## KIrS2 (space group P63/mmc)
HSE results
bulk modulus: 77 GPa

## tetragonal Be2CuGaTe4 (space group I-42m)
HSE results
bulk modulus: 56 GPa

## NbS2 (space group Pa-3)
LDA results
bulk modulus: 138 GPa
measured: NbS2 (3-layer polytype, R3m): bulk modulus 57 GPa (powder X-ray diffraction in a diamond anvil cell to 14 GPa)

## cubic TiCu3 (space group Pm-3m)
MACE-MPA-0 (machine-learned potential) results
bulk modulus: 112 GPa